DFT results

With HSE06, we obtain for Ag2MnCl4 [I-4] a ΔE<sub>f</sub> of -1.01 eV per atom.
Measurements on C29H23OP (Cc) find a = 15.88, b = 9.954, c = 15.133 Å (single crystal, 273 K, single-crystal X-ray diffraction, on the paper's own axes). With rVV10, we obtain for C<sub>29</sub>H<sub>23</sub>OP [Cc, #9] (at a pressure of 2 GPa) a unit-cell parameter a of 15.28 Å, a b lattice parameter of 9.145 Å, a lattice constant c of 14.64 Å, a ρ of 1.427 g/cc, a nearest-neighbor distance averaged over all atoms of 1.148 Å and a minimum first-shell coordination distance d<sub>min</sub> of P of 1.513 Å.
Calculations on WMoAs2Br2 [P3m1] (-2% biaxial strain in the (0001) plane) with vdW-DF yield a calculated smallest direct gap of 0.922 eV.
When Pd (Fm-3m) is measured, the longitudinal speed of sound is 4.54 km/s (fcc, 293 K), the transverse speed of sound is 1900 m/s, or 1.9 km/s (fcc) and the Debye temperature is 275 K (fcc, 298 K, calorimetric). Calculations on Pd with EAM (force field) yield an aggregate compressional wave velocity V<sub>P</sub> of 4.659 km/s, an aggregate shear-wave velocity V<sub>S</sub> of 2.028 km/s and a Debye temperature derived from elastic moduli of 278.3 K.
With r²SCAN, we obtain for AgNi<sub>4</sub>Se<sub>8</sub> [F-43m, #216] (+1.6% uniaxial strain parallel to [111]) a V/N of 20.4 Å^3/atom.
With PBEsol, we obtain for PbHgBa [P6<sub>3</sub>/mmc, #194] a ΔE<sub>f</sub> of -0.54 eV per atom.
With r2SCAN+D3(BJ)+SOC, we obtain for C<sub>7</sub>BrF<sub>4</sub>N [Pna2<sub>1</sub>, #33] (at a pressure of 2 GPa) a directionally averaged hole effective mass (harmonic mean) of 2.083 mₑ.
Calculations on PtZrS<sub>3</sub>Se [Pm, #6] with rev-vdW-DF2 yield a V/N of 21.2 Å^3/atom.
With vdW-DF-cx, we obtain for Hf<sub>6</sub>NO [R-3, #148] a calculated band gap of 0.00 eV.
With LDA, we obtain for Pt<sub>6</sub>GeSi<sub>2</sub> [Fmmm, #69] a near-Fermi-level density of states (DOS, window half-width ≈ 0.2 eV) of 0.264 states/eV per atom.
Calculations on BiInHf<sub>6</sub> [Pm-3, #200] (lattice fixed to that of Ti<sub>6</sub>InBi) with r²SCAN yield a calculated band gap of 0.00 eV.
With r²SCAN, we obtain for AlIrLu [P-62m, #189] ((0001) biaxial strain, ε<sub>∥</sub> = -3.6%, ε<sub>⊥</sub> = 0) (remark: without LO-TO splitting) a highest optical phonon frequency at Γ of 383 cm-1.
With r²SCAN, we obtain for W<sub>5</sub>Ti<sub>4</sub>Al [P4/mmm, #123] (remark: doubtful) a G<sub>Hill</sub> of 49.31 GPa, an E<sub>VRH</sub> of 136.7 GPa, a stiffness matrix element C11 of 241.9 GPa, a stiffness matrix element C13 of 176.1 GPa, a stiffness matrix element C33 of 284.0 GPa and a Hill-averaged Poisson ratio of 0.386.
Measurements on Mn3Sn (hexagonal, AB-stacked breathing kagome, P63/mmc) find an ordered moment of 3 μB (for Mn, neutron diffraction). With LDA, we obtain for Mn3Sn [Fm-3m] (remark: not the ground state) a near-Fermi-level density of states (DOS, window half-width ≈ 0.2 eV) of 1.347 states/eV per atom, a mean carrier speed at the Fermi energy of 2.411 10⁵ m/s, a spin polarization near E<sub>F</sub> of -60.96 % and a largest single-site spin moment (m<sub>max</sub>) of 3.560 μB.
Calculations on MgTlSbBr<sub>6</sub> [P312, #149] (at a pressure of 1 GPa) with r²SCAN yield a V/N of 33.1 Å^3/atom.
With PBEsol, we obtain for PdPtRhCr [P4mm, #99] (+1.5% (100) biaxial strain) a V/N of 14.0 Å^3/atom.
Calculations on Ir<sub>2</sub>FeMo [Pmmm, #47] with AM05 (remark: not the ground state) yield a near-Fermi-level density of states (DOS, window half-width ≈ 0.2 eV) of 0.789 states/eV per atom, a mean carrier speed at the Fermi energy of 4.130 10⁵ m/s, a spin polarization near E<sub>F</sub> of 2.33 % and a largest single-site spin moment (m<sub>max</sub>) of 2.314 μB.
With r²SCAN, we obtain for rhombohedral AlLaO<sub>3</sub> a median of the optical transition energies of 9.630 eV.
Calculations on Al<sub>6</sub>CuRh<sub>5</sub> [Cmmm, #65] with PBEsol yield a V/N of 13.1 Å^3/atom.
With BEEF-vdW, we obtain for PtLaSn<sub>2</sub> [Cmcm, #63] a V/N of 25.2 Å^3/atom.
Calculations on Hg<sub>6</sub>Mg<sub>2</sub>S<sub>5</sub>Se<sub>3</sub> [P3m1, #156] (+2.4% (11-20) biaxial strain) with BEEF-vdW yield a calculated band gap of 0.00 eV.
With PBEsol, we obtain for Pd<sub>5</sub>V [Cmmm, #65] ((100) biaxial strain, ε<sub>∥</sub> = -2.4%, ε<sub>⊥</sub> = 0) a total magnetic moment per atom of 0.04 μB/atom.
With PBEsol+DMFT, we obtain for BaRuPtO6 [P-31c] a maximum long-time d-shell magnetic moment in the paramagnetic phase of 1.617 μB and a largest instantaneous d-shell magnetic moment of 2.191 μB.
Calculations on MoV<sub>5</sub> [P-3m1, #164] with LDA yield a near-Fermi-level density of states (DOS, window half-width ≈ 0.2 eV) of 1.404 states/eV per atom.
With HSE06, we obtain for YLiCs<sub>2</sub>I<sub>6</sub> [Fm-3m, #225] a calculated smallest direct gap of 4.061 eV.
Calculations on orthorhombic tridymite (SiO<sub>2</sub>) [C222<sub>1</sub>, #20] (+1% uniaxial strain parallel to [100]) with PBEsol yield an E(ε) − E(0) of -0.021 meV atom⁻¹ and an applied uniaxial stress (σ > 0 for tension) of 0.492 GPa.
With PBEsol, we obtain for Ni<sub>2</sub>Se<sub>3</sub> [R-3, #148] ((0001) biaxial strain, ε<sub>∥</sub> = -1.5%, ε<sub>⊥</sub> = 0) a near-Fermi-level density of states (DOS, window half-width ≈ 0.2 eV) of 0.568 states/eV per atom, an E(ε) − E(0) of 6.236 meV atom⁻¹ and an average in-plane normal stress (+ tensile, − compressive) of -3.881 GPa.
Calculations on Zn<sub>3</sub>MgSe<sub>4</sub> [P-43m, #215] with PBEsol yield a CBM effective mass of 0.11 mₑ.
With r²SCAN, we obtain for CuAg<sub>2</sub>Li<sub>3</sub> [Amm2, #38] a unit-cell parameter a of 4.455 Å, a b lattice parameter of 2.822 Å, a lattice constant c of 14.50 Å, a ρ of 5.468 g/cc, a nearest-neighbor distance averaged over all atoms of 2.700 Å and a minimum first-shell coordination distance d<sub>min</sub> of Ag of 2.688 Å.
Calculations on Al<sub>5</sub>Cu<sub>2</sub>Ag [Cm, #8] with r²SCAN yield a near-Fermi-level density of states (DOS, window half-width ≈ 0.2 eV) of 0.278 states/eV per atom.
With r²SCAN, we obtain for ZnHg<sub>3</sub>S<sub>2</sub>Se<sub>2</sub> [Cmm2, #35] (remark: doubtful: the gap is so narrow that the bands may be crossed or inverted) a calculated smallest direct gap of 0.115 eV.
Calculations on Sn<sub>3</sub>Pb<sub>2</sub>HgTe<sub>5</sub>Se [Cm, #8] with PET-MAD-S 1.6 (machine-learned potential) yield a G<sub>Hill</sub> of 16.95 GPa, an E<sub>VRH</sub> of 43.98 GPa, a Hill-averaged Poisson ratio of 0.297, an aggregate compressional wave velocity V<sub>P</sub> of 2.843 km/s, an aggregate shear-wave velocity V<sub>S</sub> of 1.527 km/s and a Debye temperature derived from elastic moduli of 159.7 K.